Relaxed structures from a DFT study of Mo on Ta's site in LiTaO3 (R3c)

They can include metastable forms and reference structures, such as a clean host or a free molecule. Learned potentials proposed many of the starting structures, and made any amorphous part.

A periodic cell (Li16MoO48Ta15, charge -3, net moment 4 μB), relaxed in HSE06 with forces of up to 0.19 eV/Å left:
80
Lattice="5.1374 -8.8982 0 -5.1374 -8.8982 0 -5.1374 -2.9661 -9.201" pbc="T T T"
Li -5.138 -11.839 -9.192
Li -2.57 -7.444 -9.187
Li -0.001 -11.845 -9.12
Ta -5.123 -14.855 -8.511
Ta -7.701 -10.37 -8.488
Ta -2.565 -10.405 -8.513
Ta -5.126 -5.936 -8.491
O -4.174 -19.442 -7.553
O -1.624 -11.709 -7.55
O -4.133 -16.16 -7.511
O -1.643 -15.051 -7.519
O -6.783 -15.033 -7.508
O -4.525 -13.323 -7.48
O -6.701 -11.69 -7.514
O -4.235 -10.583 -7.516
O -1.962 -8.864 -7.486
O -7.045 -8.842 -7.514
O -4.136 -7.268 -7.52
O -4.472 -4.464 -7.543
Li -2.524 -13.34 -6.873
Li -0.024 -8.951 -6.863
Li -5.119 -8.902 -6.902
Li -2.592 -4.406 -6.836
Mo 0.001 -11.866 -6.268
Ta -2.571 -16.316 -6.183
Ta -5.106 -11.867 -6.211
Ta -2.542 -7.4 -6.213
O -3.553 -17.626 -5.209
O -3.227 -14.806 -5.214
O -6.107 -13.166 -5.182
O -1.046 -13.236 -5.154
O -3.495 -12.061 -5.205
O -5.779 -10.339 -5.204
O -0.657 -10.27 -5.156
O -3.568 -8.702 -5.184
O -6.072 -7.618 -5.208
O -0.921 -7.596 -5.209
O -3.212 -5.899 -5.206
O -3.422 -3.184 -5.163
Li -2.546 -10.384 -4.609
Li 2.552 -10.391 -4.602
Li -5.114 -5.903 -4.592
Li -0.005 -5.911 -4.537
Ta -2.585 -4.404 -3.952
Ta -2.498 -13.354 -3.923
Ta -5.124 -8.922 -3.917
Ta -0.038 -8.949 -3.924
O -1.64 -18.002 -2.908
O -1.583 -14.677 -2.873
O -4.21 -13.559 -2.93
O 0.921 -13.568 -2.899
O -1.936 -11.817 -2.895
O -4.135 -10.222 -2.909
O 1.007 -10.204 -2.9
O -1.652 -9.093 -2.877
O -4.531 -7.396 -2.878
O 0.643 -7.373 -2.923
O -1.556 -5.777 -2.93
O -1.939 -2.94 -2.846
Li 0.017 -11.869 -2.321
Li -2.553 -7.383 -2.288
Li 2.542 -7.414 -2.266
Li 0.004 -2.999 -2.297
Ta 0.025 -14.832 -1.611
Ta -2.568 -10.381 -1.583
Ta 2.597 -10.37 -1.614
Ta 0.001 -5.933 -1.649
O -0.996 -16.121 -0.578
O -0.636 -13.305 -0.597
O -3.566 -11.712 -0.624
O 1.566 -11.662 -0.576
O -0.937 -10.589 -0.604
O -3.207 -8.863 -0.608
O 1.914 -8.844 -0.621
O -1.001 -7.249 -0.63
O -3.472 -6.133 -0.625
O 1.632 -6.139 -0.628
O -0.636 -4.41 -0.628
O -0.92 -1.69 -0.607
Li -2.537 -4.43 -0.003

A periodic cell (Li16MoO48Ta15, charge +1), relaxed in DD-RSH-CAM with forces of up to 0.27 eV/Å left:
80
Lattice="5.1374 -8.8982 0 -5.1374 -8.8982 0 -5.1374 -2.9661 -9.201" pbc="T T T"
Li -7.69 -16.299 -9.175
Li -2.584 -16.315 -9.176
Li -5.125 -11.882 -9.174
Li 0.002 -11.862 -9.185
Ta -5.138 -14.832 -8.487
Ta -7.725 -10.395 -8.469
Ta -2.55 -10.395 -8.47
Ta -5.139 -5.913 -8.471
O -4.198 -19.549 -7.493
O -4.115 -16.11 -7.515
O -6.757 -15.071 -7.52
O -1.62 -15.052 -7.505
O -4.534 -13.302 -7.521
O -6.699 -11.673 -7.502
O -1.516 -11.658 -7.488
O -4.179 -10.622 -7.51
O -7.105 -8.859 -7.513
O -1.95 -8.86 -7.508
O -4.121 -7.205 -7.506
O -4.556 -4.378 -7.493
Li -5.12 -17.787 -6.913
Li -7.706 -13.368 -6.919
Li -2.587 -13.344 -6.917
Li -5.136 -8.901 -6.878
Ta -2.559 -16.319 -6.19
Ta -5.14 -11.861 -6.188
Ta -2.57 -7.427 -6.19
Mo 0.002 -11.868 -6.146
O -0.949 -13.088 -5.27
O -0.578 -10.425 -5.28
O -3.599 -3.178 -5.272
O -3.598 -17.598 -5.22
O -3.148 -14.77 -5.217
O -6.17 -13.143 -5.21
O -3.508 -12.115 -5.217
O -5.739 -10.336 -5.221
O -3.581 -8.702 -5.216
O -0.939 -7.674 -5.213
O -6.081 -7.649 -5.214
O -3.158 -5.875 -5.225
Li -2.551 -19.243 -4.565
Li -5.134 -14.831 -4.628
Li -2.608 -10.386 -4.561
Li -5.109 -5.966 -4.567
Ta -2.634 -13.354 -3.851
Ta -5.137 -8.9 -3.877
Ta 0.028 -8.841 -3.853
Ta -2.533 -4.505 -3.852
O -1.624 -18.03 -2.919
O -1.547 -14.62 -2.938
O -4.21 -13.57 -2.891
O 0.948 -13.58 -2.938
O -1.955 -11.822 -2.941
O -4.118 -10.188 -2.916
O 1.015 -10.185 -2.935
O -1.611 -9.145 -2.946
O -4.524 -7.369 -2.921
O 0.629 -7.361 -2.894
O -1.552 -5.758 -2.887
O -1.975 -2.924 -2.946
Li -2.533 -16.315 -2.277
Li 0.002 -11.866 -2.296
Li -2.584 -7.447 -2.279
Li -0.017 -2.937 -2.281
Ta 0.003 -14.829 -1.583
Ta -2.563 -10.39 -1.584
Ta 2.566 -10.386 -1.584
Ta 0.003 -5.935 -1.511
O -1.016 -16.116 -0.622
O -0.605 -13.301 -0.627
O -3.579 -11.661 -0.604
O 1.557 -11.674 -0.623
O -0.94 -10.613 -0.622
O -3.163 -8.852 -0.628
O 1.972 -8.859 -0.609
O -1.003 -7.23 -0.587
O -3.519 -6.169 -0.603
O 1.631 -6.153 -0.587
O -0.617 -4.406 -0.592
O -0.944 -1.722 -0.622

A periodic cell (Li16MoO48Ta15, net moment 1 μB), relaxed in DD-RSH-CAM with forces of up to 0.15 eV/Å left:
80
Lattice="5.1374 -8.8982 0 -5.1374 -8.8982 0 -5.1374 -2.9661 -9.201" pbc="T T T"
Li -7.696 -16.309 -9.188
Li -5.131 -11.866 -9.189
Li -7.69 -7.42 -9.18
Li -5.121 -2.978 -9.156
Ta -5.131 -14.838 -8.482
Ta -7.714 -10.379 -8.48
Ta -2.547 -10.392 -8.47
Ta -5.138 -5.938 -8.481
O -4.187 -19.502 -7.509
O -4.127 -16.125 -7.51
O -6.76 -15.068 -7.523
O -1.632 -15.069 -7.523
O -4.525 -13.311 -7.511
O -6.698 -11.671 -7.508
O -1.506 -11.657 -7.489
O -4.175 -10.626 -7.512
O -7.088 -8.855 -7.516
O -1.951 -8.858 -7.509
O -4.122 -7.23 -7.512
O -4.55 -4.426 -7.503
Li -2.537 -13.347 -6.882
Li -5.136 -8.905 -6.889
Li 0.008 -8.911 -6.871
Li -2.582 -4.464 -6.925
Ta -2.561 -16.32 -6.185
Ta -5.14 -11.867 -6.184
Mo 0.036 -11.855 -6.185
Ta -2.568 -7.422 -6.187
O -3.601 -3.181 -5.255
O -3.579 -17.601 -5.212
O -3.169 -14.788 -5.22
O -6.179 -13.146 -5.216
O -1.028 -13.116 -5.204
O -3.533 -12.099 -5.2
O -5.744 -10.334 -5.224
O -0.621 -10.342 -5.202
O -3.577 -8.702 -5.212
O -6.078 -7.642 -5.211
O -0.949 -7.638 -5.21
O -3.178 -5.871 -5.232
Li -2.554 -19.245 -4.563
Li -5.107 -14.836 -4.589
Li -0.001 -14.808 -4.614
Li -2.564 -10.397 -4.577
Ta -2.552 -13.346 -3.893
Ta -5.131 -8.899 -3.88
Ta -0.016 -8.923 -3.9
Ta -2.546 -4.503 -3.857
O -1.622 -18.033 -2.919
O -1.549 -14.641 -2.913
O -4.194 -13.596 -2.918
O 0.943 -13.579 -2.933
O -1.967 -11.825 -2.899
O -4.125 -10.189 -2.911
O 1.018 -10.191 -2.917
O -1.63 -9.133 -2.907
O -4.518 -7.375 -2.914
O 0.601 -7.385 -2.914
O -1.567 -5.757 -2.898
O -1.973 -2.929 -2.947
Li -0.002 -11.87 -2.3
Li -2.566 -7.442 -2.26
Li 2.567 -7.428 -2.303
Li 0.008 -2.979 -2.298
Ta 0.001 -14.838 -1.583
Ta -2.564 -10.388 -1.578
Ta 2.571 -10.391 -1.583
Ta 0.034 -5.949 -1.571
O -1 -16.126 -0.607
O -0.602 -13.307 -0.622
O -3.579 -11.671 -0.602
O 1.561 -11.677 -0.616
O -0.942 -10.612 -0.607
O -3.176 -8.854 -0.614
O 1.979 -8.865 -0.606
O -1.002 -7.227 -0.605
O -3.507 -6.16 -0.617
O 1.645 -6.173 -0.601
O -0.603 -4.422 -0.622
O -0.943 -1.727 -0.623

A periodic cell (Li16MoO48Ta15, charge -1, net moment 2 μB), relaxed in DD-RSH-CAM with forces of up to 0.11 eV/Å left:
80
Lattice="5.1374 -8.8982 0 -5.1374 -8.8982 0 -5.1374 -2.9661 -9.201" pbc="T T T"
Li 0.008 -11.874 -9.152
Li -7.676 -7.416 -9.191
Li -2.572 -7.429 -9.192
Ta -5.137 -14.833 -8.476
Ta -7.71 -10.384 -8.486
Ta -2.564 -10.384 -8.478
Ta -5.126 -5.944 -8.487
O -4.188 -19.515 -7.527
O -4.134 -16.125 -7.505
O -6.762 -15.054 -7.515
O -1.627 -15.072 -7.522
O -4.517 -13.306 -7.515
O -6.689 -11.668 -7.512
O -1.555 -11.659 -7.516
O -4.192 -10.608 -7.515
O -7.095 -8.858 -7.513
O -1.947 -8.849 -7.518
O -4.121 -7.253 -7.517
O -4.496 -4.467 -7.531
Li -2.521 -13.344 -6.89
Li -5.14 -8.903 -6.896
Li -0.007 -8.943 -6.856
Li -2.59 -4.436 -6.87
Ta -2.568 -16.314 -6.182
Ta -5.134 -11.869 -6.182
Mo 0.022 -11.889 -6.228
Ta -2.569 -7.416 -6.18
O -3.569 -17.595 -5.204
O -3.179 -14.786 -5.219
O -6.14 -13.156 -5.217
O -1.032 -13.147 -5.196
O -3.519 -12.08 -5.206
O -5.746 -10.334 -5.219
O -3.574 -8.708 -5.208
O -6.078 -7.64 -5.211
O -0.95 -7.623 -5.207
O -3.185 -5.892 -5.222
O -3.491 -3.189 -5.19
O -0.618 -10.296 -5.142
Li -2.543 -10.39 -4.593
Li 2.551 -10.377 -4.589
Li -5.132 -5.908 -4.62
Li 0.006 -5.937 -4.555
Ta -2.539 -13.342 -3.902
Ta -0.036 -8.951 -3.912
Ta -5.136 -8.899 -3.881
Ta -2.589 -4.42 -3.902
O -1.62 -18.021 -2.913
O -1.555 -14.639 -2.903
O -4.186 -13.574 -2.924
O 0.94 -13.574 -2.915
O -1.959 -11.817 -2.902
O -4.132 -10.189 -2.908
O 1.022 -10.178 -2.886
O -1.638 -9.112 -2.879
O -4.519 -7.373 -2.915
O 0.606 -7.361 -2.922
O -1.563 -5.725 -2.924
O -1.946 -2.919 -2.905
Li 0 -11.86 -2.301
Li -2.553 -7.397 -2.287
Li 2.536 -7.417 -2.299
Li 0.008 -2.987 -2.288
Ta 0.001 -14.835 -1.584
Ta -2.566 -10.38 -1.581
Ta 2.572 -10.386 -1.578
Ta 0.008 -5.947 -1.62
O -1.002 -16.119 -0.608
O -0.605 -13.303 -0.616
O -3.576 -11.687 -0.622
O 1.562 -11.673 -0.604
O -0.946 -10.609 -0.603
O -3.188 -8.862 -0.607
O 1.968 -8.855 -0.61
O -1.019 -7.224 -0.619
O -3.511 -6.156 -0.614
O 1.626 -6.167 -0.618
O -0.608 -4.417 -0.631
O -0.941 -1.715 -0.61
Li 0.001 -8.884 0.001

A periodic cell (Li16MoO48Ta15, charge -2, net moment 3 μB), relaxed in DD-RSH-CAM with forces of up to 0.11 eV/Å left:
80
Lattice="5.1374 -8.8982 0 -5.1374 -8.8982 0 -5.1374 -2.9661 -9.201" pbc="T T T"
Li -7.667 -7.416 -9.198
Li 0.004 -11.861 -9.124
Ta -5.138 -14.831 -8.475
Ta -7.698 -10.372 -8.493
Ta -2.584 -10.384 -8.488
Ta -5.125 -5.944 -8.493
O -4.157 -19.45 -7.563
O -1.629 -11.673 -7.556
O -4.489 -4.474 -7.557
O -4.136 -16.127 -7.508
O -1.629 -15.068 -7.515
O -6.761 -15.048 -7.512
O -4.51 -13.308 -7.515
O -6.686 -11.672 -7.511
O -4.216 -10.599 -7.516
O -7.073 -8.84 -7.516
O -1.952 -8.849 -7.519
O -4.12 -7.253 -7.513
Li -2.509 -13.339 -6.868
Li -0.012 -8.95 -6.864
Li -5.138 -8.9 -6.907
Li -2.607 -4.409 -6.847
Mo 0.003 -11.865 -6.268
Ta -2.569 -16.315 -6.182
Ta -5.132 -11.872 -6.179
Ta -2.567 -7.415 -6.18
O -3.563 -17.605 -5.208
O -3.208 -14.808 -5.213
O -6.113 -13.171 -5.211
O -3.52 -12.077 -5.204
O -5.748 -10.337 -5.212
O -3.575 -8.71 -5.206
O -6.078 -7.639 -5.206
O -0.947 -7.613 -5.208
O -3.184 -5.903 -5.215
O -1.068 -13.223 -5.14
O -0.639 -10.259 -5.141
O -3.416 -3.212 -5.147
Li 0.013 -14.8 -4.608
Li -2.541 -10.402 -4.601
Li 2.544 -10.39 -4.608
Li 0 -5.931 -4.532
Ta -2.504 -13.36 -3.918
Ta -5.139 -8.899 -3.879
Ta -0.036 -8.95 -3.917
Ta -2.594 -4.389 -3.913
O -1.619 -18.016 -2.91
O -1.566 -14.661 -2.868
O -4.199 -13.577 -2.924
O 0.942 -13.582 -2.901
O -1.964 -11.816 -2.896
O -4.136 -10.189 -2.904
O 1.023 -10.19 -2.894
O -1.638 -9.111 -2.871
O -4.515 -7.379 -2.912
O 0.618 -7.37 -2.924
O -1.55 -5.746 -2.927
O -1.925 -2.921 -2.873
Li -0.001 -11.867 -2.326
Li -2.538 -7.382 -2.286
Li 2.526 -7.412 -2.28
Li 0.019 -3.002 -2.289
Ta 0.003 -5.933 -1.65
Ta 0.001 -14.837 -1.581
Ta -2.565 -10.381 -1.584
Ta 2.571 -10.386 -1.581
O -0.996 -16.123 -0.604
O -0.605 -13.305 -0.607
O -3.575 -11.689 -0.625
O 1.562 -11.671 -0.6
O -0.944 -10.609 -0.601
O -3.185 -8.864 -0.608
O 1.948 -8.85 -0.632
O -1.009 -7.225 -0.632
O 1.624 -6.16 -0.629
O -3.499 -6.147 -0.627
O -0.613 -4.413 -0.63
O -0.947 -1.705 -0.603
Li -0.009 -8.87 -0.007
Li 2.557 -4.475 -0.001

A periodic cell (Li16MoO48Ta15, charge -3), relaxed in DD-RSH-CAM with forces of up to 0.12 eV/Å left:
80
Lattice="5.1374 -8.8982 0 -5.1374 -8.8982 0 -5.1374 -2.9661 -9.201" pbc="T T T"
Li -7.658 -7.422 -9.198
Li 0.021 -11.875 -9.06
Ta -5.147 -14.838 -8.477
Ta -7.712 -10.387 -8.511
Ta -2.588 -10.391 -8.485
Ta -5.114 -5.952 -8.513
O -4.155 -19.475 -7.586
O -4.15 -16.139 -7.513
O -6.769 -15.055 -7.515
O -1.648 -15.07 -7.512
O -4.516 -13.318 -7.515
O -6.698 -11.686 -7.505
O -1.638 -11.672 -7.549
O -4.231 -10.603 -7.517
O -1.946 -8.863 -7.51
O -7.074 -8.843 -7.509
O -4.114 -7.284 -7.523
O -4.556 -4.515 -7.515
Li -2.477 -13.336 -6.87
Li -0.004 -9.017 -6.856
Li -5.147 -8.906 -6.94
Li -2.667 -4.391 -6.84
Mo -0.002 -11.862 -6.296
Ta -2.561 -16.32 -6.211
Ta -5.144 -11.879 -6.186
Ta -2.578 -7.42 -6.184
O -3.566 -17.611 -5.216
O -3.218 -14.813 -5.217
O -6.117 -13.181 -5.208
O -3.532 -12.081 -5.211
O -5.761 -10.345 -5.212
O -3.575 -8.721 -5.203
O -6.079 -7.635 -5.204
O -0.958 -7.603 -5.208
O -3.2 -5.908 -5.224
O -3.434 -3.23 -5.155
O -1.063 -13.17 -5.094
O -0.637 -10.264 -5.132
Li 0.005 -14.77 -4.63
Li -2.52 -10.429 -4.607
Li 2.506 -10.405 -4.647
Li -0.005 -5.932 -4.518
Ta -2.504 -13.389 -3.944
Ta -0.04 -8.956 -3.948
Ta -5.148 -8.904 -3.881
Ta -2.599 -4.389 -3.922
O -1.626 -18.017 -2.91
O -1.58 -14.683 -2.861
O -4.231 -13.564 -2.916
O 0.931 -13.584 -2.91
O -1.989 -11.823 -2.888
O -4.152 -10.192 -2.907
O 1.023 -10.202 -2.903
O -1.645 -9.109 -2.869
O -4.518 -7.386 -2.914
O 0.618 -7.366 -2.915
O -1.565 -5.765 -2.937
O -1.925 -2.931 -2.873
Li -0.02 -11.871 -2.375
Li -2.521 -7.392 -2.28
Li 2.498 -7.414 -2.275
Li 0.014 -3.017 -2.286
Ta 0.002 -5.931 -1.67
Ta -0.007 -14.849 -1.583
Ta -2.558 -10.388 -1.609
Ta 2.561 -10.39 -1.588
O -0.989 -16.129 -0.597
O -0.612 -13.315 -0.611
O -3.58 -11.687 -0.617
O 1.558 -11.677 -0.602
O -0.943 -10.619 -0.603
O -3.192 -8.88 -0.608
O 1.94 -8.852 -0.638
O -1.009 -7.238 -0.64
O 1.626 -6.163 -0.626
O -3.497 -6.144 -0.64
O -0.643 -4.435 -0.623
O -0.961 -1.707 -0.608
Li -0.026 -8.86 -0.03
Li 2.541 -4.489 -0.013

A periodic cell (Li16MoO48Ta15, charge -3, net moment 2 μB), relaxed in DD-RSH-CAM with forces of up to 0.13 eV/Å left:
80
Lattice="5.1374 -8.8982 0 -5.1374 -8.8982 0 -5.1374 -2.9661 -9.201" pbc="T T T"
Li -2.585 -7.463 -9.198
Li 0.003 -11.851 -9.097
Ta -5.133 -14.863 -8.52
Ta -7.709 -10.377 -8.496
Ta -2.573 -10.415 -8.519
Ta -5.13 -5.942 -8.495
O -4.175 -19.454 -7.57
O -1.63 -11.709 -7.561
O -4.482 -4.472 -7.564
O -4.125 -16.144 -7.515
O -6.78 -15.063 -7.509
O -1.632 -15.066 -7.513
O -4.562 -13.327 -7.481
O -6.708 -11.672 -7.509
O -4.231 -10.605 -7.511
O -1.992 -8.878 -7.478
O -7.072 -8.849 -7.518
O -4.137 -7.255 -7.52
Li -2.517 -13.34 -6.892
Li -0.032 -8.988 -6.871
Li -5.131 -8.913 -6.926
Li -2.622 -4.401 -6.83
Mo -0.005 -11.874 -6.268
Ta -2.585 -16.322 -6.189
Ta -5.114 -11.882 -6.214
Ta -2.54 -7.404 -6.214
O -3.57 -17.621 -5.217
O -3.22 -14.818 -5.211
O -6.118 -13.156 -5.172
O -3.504 -12.084 -5.213
O -5.763 -10.348 -5.203
O -0.66 -10.262 -5.15
O -3.583 -8.682 -5.176
O -6.093 -7.644 -5.211
O -0.938 -7.61 -5.203
O -3.203 -5.898 -5.209
O -3.42 -3.2 -5.161
O -1.06 -13.247 -5.142
Li -2.543 -10.405 -4.636
Li 2.534 -10.406 -4.629
Li -5.117 -5.908 -4.613
Li -0.016 -5.926 -4.534
Ta -2.594 -4.414 -3.951
Ta -2.508 -13.362 -3.926
Ta -0.042 -8.955 -3.923
Ta -5.133 -8.928 -3.924
O -1.637 -18.028 -2.908
O -1.592 -14.661 -2.862
O -4.207 -13.578 -2.927
O 0.919 -13.585 -2.901
O -1.957 -11.818 -2.907
O -4.13 -10.208 -2.913
O 1.005 -10.198 -2.906
O -1.641 -9.109 -2.868
O -4.566 -7.401 -2.878
O 0.617 -7.377 -2.926
O -1.554 -5.765 -2.926
O -1.968 -2.954 -2.836
Li 0.003 -11.88 -2.342
Li -2.545 -7.384 -2.293
Li 2.516 -7.42 -2.272
Li 0 -3.022 -2.31
Ta -0.004 -5.939 -1.654
Ta 0.016 -14.845 -1.617
Ta -2.58 -10.389 -1.592
Ta 2.596 -10.375 -1.617
O -1.01 -16.103 -0.566
O -0.621 -13.312 -0.596
O -3.581 -11.705 -0.633
O 1.554 -11.642 -0.568
O -0.959 -10.612 -0.606
O -3.194 -8.873 -0.609
O 1.925 -8.847 -0.629
O -1.011 -7.237 -0.631
O -3.486 -6.153 -0.633
O 1.611 -6.159 -0.631
O -0.622 -4.421 -0.63
O -0.94 -1.71 -0.603
Li -0.015 -8.875 -0.008
Li -2.53 -4.441 -0.022

A periodic cell (Li16MoO48Ta15, charge -3, net moment 4 μB), relaxed in DD-RSH-CAM:
80
Lattice="5.1374 -8.8982 0 -5.1374 -8.8982 0 -5.1374 -2.9661 -9.201" pbc="T T T"
Li -2.569 -7.448 -9.197
Li -0.001 -11.845 -9.125
Ta -5.123 -14.855 -8.514
Ta -7.701 -10.366 -8.488
Ta -2.566 -10.407 -8.516
Ta -5.126 -5.936 -8.49
O -4.165 -19.447 -7.56
O -1.623 -11.697 -7.556
O -4.479 -4.469 -7.553
O -4.124 -16.142 -7.508
O -6.773 -15.052 -7.505
O -1.629 -15.063 -7.514
O -4.546 -13.324 -7.476
O -6.699 -11.671 -7.51
O -4.225 -10.598 -7.512
O -1.981 -8.868 -7.482
O -7.062 -8.844 -7.511
O -4.131 -7.251 -7.516
Li -2.519 -13.337 -6.88
Li -0.025 -8.956 -6.871
Li -5.118 -8.904 -6.914
Li -2.595 -4.405 -6.844
Mo 0.001 -11.866 -6.267
Ta -2.574 -16.315 -6.182
Ta -5.106 -11.87 -6.212
Ta -2.539 -7.4 -6.213
O -3.561 -17.613 -5.208
O -3.211 -14.809 -5.211
O -6.113 -13.151 -5.177
O -3.502 -12.075 -5.203
O -5.758 -10.341 -5.2
O -3.577 -8.685 -5.179
O -6.084 -7.633 -5.205
O -0.932 -7.608 -5.204
O -3.195 -5.897 -5.204
O -3.422 -3.195 -5.152
O -1.057 -13.233 -5.143
O -0.649 -10.26 -5.147
Li -2.544 -10.384 -4.621
Li 2.553 -10.395 -4.614
Li -5.114 -5.901 -4.604
Li -0.005 -5.911 -4.54
Ta -2.586 -4.405 -3.951
Ta -2.499 -13.351 -3.92
Ta -5.123 -8.921 -3.916
Ta -0.038 -8.95 -3.92
O -1.631 -18.02 -2.905
O -1.581 -14.659 -2.866
O -4.2 -13.575 -2.927
O 0.929 -13.581 -2.898
O -1.949 -11.818 -2.894
O -4.125 -10.205 -2.906
O 1.011 -10.191 -2.899
O -1.639 -9.105 -2.871
O -4.55 -7.396 -2.875
O 0.625 -7.373 -2.921
O -1.549 -5.759 -2.924
O -1.957 -2.944 -2.839
Li 0.02 -11.871 -2.331
Li -2.549 -7.38 -2.295
Li 2.539 -7.413 -2.275
Li 0.004 -3.004 -2.305
Ta 0 -5.934 -1.651
Ta 0.025 -14.834 -1.613
Ta -2.57 -10.381 -1.583
Ta 2.598 -10.372 -1.615
O -1.004 -16.104 -0.574
O -0.616 -13.308 -0.593
O -3.572 -11.697 -0.625
O 1.559 -11.645 -0.572
O -0.951 -10.603 -0.6
O -3.188 -8.867 -0.606
O 1.93 -8.845 -0.622
O -1.007 -7.231 -0.626
O 1.62 -6.153 -0.626
O -3.482 -6.146 -0.625
O -0.615 -4.412 -0.628
O -0.932 -1.704 -0.603
Li -0.001 -8.87 -0.001
Li -2.533 -4.43 -0.014

A periodic cell (Li16MoO48Ta15, atomic moments summing to 0.9 μB), relaxed in r2SCAN with forces of up to 0.20 eV/Å left:
80
Lattice="5.1374 -8.8982 0 -5.1374 -8.8982 0 -5.1374 -2.9661 -9.201" pbc="T T T"
Li -2.57 -16.316 -9.171
Li -5.136 -11.874 -9.171
Li -2.578 -7.424 -9.162
Li -0.017 -11.869 -9.14
Ta -5.146 -14.834 -8.482
Ta -7.725 -10.396 -8.477
Ta -2.578 -10.382 -8.484
Ta -5.136 -5.934 -8.489
O -4.229 -19.53 -7.495
O -4.138 -16.151 -7.513
O -6.789 -15.031 -7.517
O -1.643 -15.032 -7.512
O -4.498 -13.298 -7.531
O -6.71 -11.707 -7.511
O -1.574 -11.673 -7.501
O -4.229 -10.584 -7.52
O -7.08 -8.861 -7.522
O -1.926 -8.84 -7.534
O -4.136 -7.26 -7.516
O -4.488 -4.411 -7.521
Li -2.573 -13.33 -6.901
Li -5.146 -8.895 -6.869
Li -0.015 -8.92 -6.867
Li -2.581 -4.451 -6.852
Ta -2.567 -16.316 -6.187
Ta -5.139 -11.868 -6.188
Mo -0.009 -11.906 -6.191
Ta -2.574 -7.423 -6.185
O -3.566 -17.622 -5.206
O -3.191 -14.767 -5.225
O -6.13 -13.188 -5.216
O -0.949 -13.129 -5.246
O -3.474 -12.079 -5.233
O -5.782 -10.34 -5.222
O -0.604 -10.342 -5.217
O -3.572 -8.745 -5.217
O -6.058 -7.626 -5.223
O -0.926 -7.628 -5.221
O -3.211 -5.887 -5.221
O -3.492 -3.167 -5.201
Li -2.549 -10.389 -4.595
Li 2.556 -10.378 -4.555
Li -0.012 -5.952 -4.572
Li -5.116 -5.959 -4.545
Ta -2.624 -13.346 -3.861
Ta -5.142 -8.908 -3.88
Ta -0.017 -8.914 -3.895
Ta -2.579 -4.426 -3.897
O -1.65 -18 -2.917
O -1.561 -14.655 -2.943
O 0.915 -13.555 -2.925
O -4.226 -13.533 -2.905
O -1.921 -11.816 -2.942
O -4.139 -10.228 -2.916
O 1.003 -10.207 -2.9
O -1.658 -9.106 -2.919
O -4.499 -7.37 -2.928
O 0.635 -7.359 -2.928
O -1.569 -5.759 -2.918
O -1.921 -2.912 -2.914
Li -0.003 -11.858 -2.28
Li -2.58 -7.407 -2.282
Li 2.556 -7.414 -2.28
Li -0.022 -2.955 -2.243
Ta -0.002 -14.831 -1.586
Ta -2.574 -10.384 -1.586
Ta 2.566 -10.39 -1.58
Ta -0.028 -5.957 -1.58
O -1.014 -16.148 -0.627
O -0.65 -13.301 -0.626
O -3.571 -11.712 -0.623
O 1.564 -11.708 -0.613
O -0.928 -10.592 -0.622
O -3.223 -8.86 -0.616
O 1.926 -8.853 -0.614
O -1.018 -7.269 -0.609
O -3.507 -6.149 -0.606
O 1.63 -6.134 -0.621
O -0.651 -4.41 -0.617
O -0.92 -1.691 -0.614
